According to r2SCAN, ordered Ga$_{0.8}$Al$_{0.2}$P$_{0.8}$Sb$_{0.2}$ in Imm2 (-1% biaxial strain in the (001) plane) has a volume of 21.6 Å³ per atom. At the SevenNet-0 (machine-learned potential) level, W2S3Se in P3m1 (remark: doubtful: it includes the strain energy of another functional's geometry) shows a formation energy of -0.80 eV per atom. According to PBEsol+D3(BJ), beta-GaSe in P6$_3$/mmc (at 1 GPa) has a volume of 22.7 Å³ per atom. Experiment gives GaSe (P63/mmc) at ambient pressure a volume of 24.13 Å³/atom (diffraction). According to r2SCAN, TaMo$_2$N in C2/m has a formation energy of -0.42 eV per atom. According to r²SCAN+rVV10, MnCoP4 in P2/m has a net magnetic moment of 0.16 μB per atom. At the r2SCAN level, NbCuCo$_4$ in F$\bar{4}$3m shows a density of states within about 0.2 eV of the Fermi level of 1.039 states/eV per atom, a spin polarisation near the Fermi level of -54.48 % and a largest spin moment on one atom of 1.697 μB. According to r2SCAN, Pb$_6$CdTe$_7$ in I4/mmm has a mean electron effective mass of 0.19 electron masses. According to optB86b-vdW, In2GaAs2Sb in P3m1 has a density of states within about 0.2 eV of the Fermi level of 0.071 states/eV per atom. At the r2SCAN level, ordered LiIn$_{0.5}$Ga$_{0.5}$SeTe in C2 shows a formation energy of -0.90 eV per atom. At the PBEsol level, LaScV$_2$O$_8$ in I$\bar{4}$m2 shows a mean electronic relative permittivity of 4.726, a long-wavelength refractive index (mean over directions) of 2.174 and a birefringence (extraordinary less ordinary index) of 0.236. At the PBEsol level, ordered GdAs$_{0.2}$Sb$_{0.8}$ in I4/mmm shows a formation energy of -1.24 eV per atom. At the LAK level, TaPt$_4$ in I4/m shows a density of states within about 0.2 eV of the Fermi level of 0.971 states/eV per atom. At the HSEsol+SOC level, Ru$_3$RhSn$_8$ in P422 shows a density of states within about 0.4 eV of the Fermi level of 0.393 states/eV per atom. According to PBEsol, K$_2$ZnSe$_2$ in Ibam (on the lattice of K2ZnTe2) has a theoretical smallest direct gap of 1.628 eV. At the PET-MAD-S 1.6 (machine-learned potential) level, HfScCu in I4mm shows a bulk modulus of 84 GPa. According to HISS, FeGaGe in F-43m has a theoretical band gap of 0.00 eV. According to LDA, NaSeO4 in P-1 has a formation energy of -1.00 eV per atom. At the OFR2 level, BaPt5 in P6/mmm shows a volume of 19.0 Å³ per atom. According to r²SCAN+SOC, W$_3$Mn in Cmmm has a density of states within about 0.2 eV of the Fermi level of 0.630 states/eV per atom, a largest spin moment on one atom of 2.920 μB and a largest orbital moment on one atom, in size of 0.064 μB. According to r2SCAN, NaF$_2$H in P6$_3$/mmc has a theoretical smallest direct gap of 7.819 eV. At the PET-OMat-S (machine-learned potential) level, Ni$_2$Cu$_2$Al in I4/mmm (+1% biaxial strain in the (001) plane) (remark: without LO-TO splitting) shows a highest zone-center phonon frequency of 322 cm⁻¹. According to r2SCAN, BaSbBiO$_6$ in P312 (remark: doubtful) has a hole mass (harmonic mean over directions) of 5.186 m_e. According to PBEsol, Fr$_2$NaH$_3$ in I4/mmm has a theoretical band gap of 2.30 eV. At the PBEsol+DMFT level, CoPt$_5$Ni$_2$ in I4/mmm shows a largest lasting moment of a d shell in the paramagnet of 1.879 μB and a largest instantaneous moment of a d shell of 2.045 μB.